Task: estimate the rSCAN result for GeSiO4 in I-4 (remark: doubtful: it includes the strain energy of another functional's geometry).
Answer: ΔE_f -2.39 eV per atom

Q: What does DFT (PBEsol) give for IrCu2Ti in F-43m?
A: The ΔE_f is -0.26 eV per atom.

Task: estimate the WC result for Nb₃VN₄ in Pm3̄m.
Answer: total magnetic moment per atom 0.12 μB/atom

Task: estimate the PET-OMat-S+D3(BJ) (machine-learned potential) result for chalcopyrite copper indium selenide in I4̄2d (ε_biax = -0.75% in the (001) plane) (remark: without LO-TO splitting).
Answer: ω_max(Γ) 215 cm⁻¹
As measured, unstrained CuInSe2 (I-42d) has a highest zone-centre phonon of 212 cm⁻¹ (unpolarised far-infrared reflectivity).

Q: What does SevenNet-l3i5 (machine-learned potential) give for Ca₃Ga in Fm3̄m?
A: The volume is 30.0 Å³/atom.

Q: What does HSE06@PBE give for a two-dimensional (2D) nanosheet of Ga₃TeS₂ (uniaxial ΔL/L_0 = +1.5% along the in-plane direction orthogonal to a shortest lattice vector)?
A: The electron affinity is 3.78 eV.

Q: What does DFT-LDA give for PtPdNi₂Si₄ in Pm?
A: The ΔE_f is -0.63 eV per atom.

Q: What does DFT (PBE) give for inverse trirutile Cr₂TeO₆ (ε_biax = +0.75% in the (001) plane) (remark: not the ground state)?
A: The volume is 10.9 Å³/atom.
When unstrained Cr2TeO6 (P42/mnm) is measured, the volume is 10.35 Å³/atom (diffraction).

Q: What does WC give for MgS₂ in P6₃/mmc?
A: The calculated direct band gap is 0.946 eV.

Q: What does PET-OMAD-S (machine-learned potential) give for Al₇P₄As₃ in Cm?
A: The incompressibility is 77 GPa.

Task: estimate the r2SCAN+D3(BJ) result for C-type lanthanum sesquioxide (remark: without LO-TO splitting).
Answer: ω_max(Γ) 518 cm⁻¹
As measured, La2O3 (P-3m1) has a highest zone-centre phonon of 408 cm⁻¹ (single crystal, Raman spectroscopy).

Task: estimate the PBE+D4 result for Cd₂SeTe in P4̄m2.
Answer: volume 31.5 Å³/atom

Task: estimate the DFT (PBE) result for YScAl₂O₆ in I4̄2m.
Answer: calculated energy band gap 3.01 eV

Q: What does rev-vdW-DF2 give for Sn₂Ge₂SeS₂Te in Pm (uniaxial [001] strain of +1.6%)?
A: The volume is 26.2 Å³/atom.

Task: estimate the DFT (PBE) result for KO4I in I41/a (remark: without LO-TO splitting).
Answer: ω_max(Γ) 809 cm⁻¹

Task: estimate the optB88-vdW result for 1T-SnSSe.
Answer: calculated energy band gap 0.58 eV
As measured, SnSSe (alloy, P-3m1) has a band gap of 1.59 eV (nanostructure, diffuse reflectance).